Computed values

Cr₂B (space group I4/mcm, tetragonal), pH: 7 | a Pourbaix diagram (r²SCAN, with tabulated energies of ions and oxides) | thermodynamic driving force for aqueous decomposition at pH 7 and a potential of 0.6 V: 3.79 eV atom⁻¹ | atomic fraction lost to dissolution or gas evolution at pH 7 and 0.6 V (excluding O and H): 33 % | V(O-containing solid products)/V(parent) at pH 7, E = 0.6 V: 1.7